First-principles data

r²SCAN, of the electrons alone, at long wavelengths gives Te$_7$O$_{12}$F$_4$ (space group C2/c, No. 15) a birefringence of 0.068 and a refractive index of 2.056.
r²SCAN, of the electrons alone, at long wavelengths predicts that bismuth tribromide (space group R-3, No. 148) has a birefringence of 0.244 and a refractive index of 2.145.
r²SCAN, of the electrons alone, at long wavelengths gives CsLiZnSe2 (space group I-4m2) a birefringence of 0.146 and a refractive index of 2.183.
r²SCAN, of the electrons alone, at long wavelengths gives NaAlSeS (space group Cc, No. 9) a birefringence of 0.051 and a refractive index of 2.024.
r²SCAN, of the electrons alone, at long wavelengths predicts that molybdenum diselenide (space group P31m, No. 157) has a birefringence of 1.797 and a refractive index of 4.843. Experiment gives MoSe2 (2H, P63/mmc) a refractive index of 4.83 (at 750 nm, Kramers-Kronig reflectivity). Experiment gives MoSe2 (layered, uniaxial, P63/mmc) a size of the birefringence of 1.44 (at 1550 nm, optically negative, spectroscopic ellipsometry).
r²SCAN, of the electrons alone, at long wavelengths predicts that NaAlSe$_2$ (space group I-42d, No. 122) has a birefringence of 0.009 and a refractive index of 2.091.
r²SCAN, of the electrons alone, at long wavelengths predicts that Rb2PtP2 (space group Cmcm) has a birefringence of 1.017 and a refractive index of 2.647.
r²SCAN, of the electrons alone, at long wavelengths predicts that TiZnAg2S4 (space group I-4) has a birefringence of 0.056 and a refractive index of 2.763.
r²SCAN, of the electrons alone, at long wavelengths predicts that LiMoS2 (space group P-1) has a birefringence of 1.309 and a refractive index of 3.417.
r²SCAN, of the electrons alone, at long wavelengths predicts that LiGeBr$_3$ (space group Pnma, No. 62) has a birefringence of 0.062 and a refractive index of 2.102.
r²SCAN, of the electrons alone, at long wavelengths predicts that boric oxide (space group C2, No. 5) has a birefringence of 0.088 and a refractive index of 1.491. Experimentally, B2O3 (amorphous) has a refractive index of 1.45 (glass). Experimentally, B2O3 (hexagonal, P3121) has a size of the birefringence of 0.033.
r²SCAN, of the electrons alone, at long wavelengths gives Pb2Si2PoO8 (space group R-3m) a birefringence of 0.017 and a refractive index of 2.230.
r²SCAN, of the electrons alone, at long wavelengths gives rhodium vanadate (space group I4$_1$md, No. 109) a birefringence of 0.204 and a refractive index of 3.970.
r²SCAN, of the electrons alone, at long wavelengths gives tetragonal CsAuCl$_3$ perovskite (space group I4/mmm, No. 139) a birefringence of 1.696 and a refractive index of 3.115.
r²SCAN, of the electrons alone, at long wavelengths predicts that elpasolite CLLC has a birefringence of 0.000 and a refractive index of 1.683.
r²SCAN, of the electrons alone, at long wavelengths gives Bi$_4$Re$_2$O$_{13}$ (space group P1, No. 1) a birefringence of 0.350 and a refractive index of 2.183.
r²SCAN, of the electrons alone, at long wavelengths predicts that SrPbO$_2$ (space group P2$_1$/m, No. 11) has a birefringence of 0.196 and a refractive index of 2.136.
HSE06, of the electrons alone, at long wavelengths gives rubidium niobate (space group R3m, No. 160) a birefringence of 0.140 and a refractive index of 2.060.
r²SCAN, of the electrons alone, at long wavelengths gives KAuSe (space group Cmme, No. 67) a birefringence of 0.727 and a refractive index of 2.134.
r²SCAN, of the electrons alone, at long wavelengths predicts that InTeI (space group Pmmn, No. 59) has a birefringence of 0.621 and a refractive index of 2.950.
r²SCAN, of the electrons alone, at long wavelengths gives NaSbB$_6$O$_{12}$ (space group P-3, No. 147) a birefringence of 0.165 and a refractive index of 1.526.
r²SCAN, of the electrons alone, at long wavelengths gives BaPtSe$_6$ (space group R-3, No. 148) a birefringence of 0.013 and a refractive index of 3.386.
r²SCAN, of the electrons alone, at long wavelengths predicts that KCu$_2$TaS$_4$ (space group P2, No. 3) has a birefringence of 0.441 and a refractive index of 2.137.
r²SCAN, of the electrons alone, at long wavelengths gives Rb$_2$TiAs$_2$ (space group Ibam, No. 72) a birefringence of 1.726 and a refractive index of 2.803.
r²SCAN, of the electrons alone, at long wavelengths predicts that disodium sulfide (space group P6$_3$mc, No. 186) has a birefringence of 0.021 and a refractive index of 1.877.
r²SCAN, of the electrons alone predicts that NbO$_2$I (space group Ama2, No. 40) has a birefringence of 0.219 and a refractive index of 2.510.
r²SCAN, of the electrons alone, at long wavelengths gives RaIF (space group P4/nmm, No. 129) a birefringence of 0.022 and a refractive index of 1.861.
r²SCAN, of the electrons alone gives CdAlCl$_4$ (space group C2/m, No. 12) a birefringence of 0.140 and a refractive index of 1.712.
r²SCAN, of the electrons alone gives Tl$_2$BeSiTe$_4$ (space group I-42m, No. 121) a birefringence of 0.076 and a refractive index of 3.312.
r²SCAN, of the electrons alone, at long wavelengths predicts that Tl$_2$InBr$_2$Cl (space group P-3m1, No. 164) has a birefringence of 0.036 and a refractive index of 2.446.
HSE06, of the electrons alone, at long wavelengths gives calcium metaniobate (space group P-31m, No. 162) a birefringence of 0.373 and a refractive index of 2.008. In the lab, CaNb2O6 (Pbcn) shows a refractive index of 2.07 (along a, alpha index).
r²SCAN, of the electrons alone, at long wavelengths gives tin(IV) pyrophosphate (space group R-3, No. 148) a birefringence of 0.003 and a refractive index of 1.607.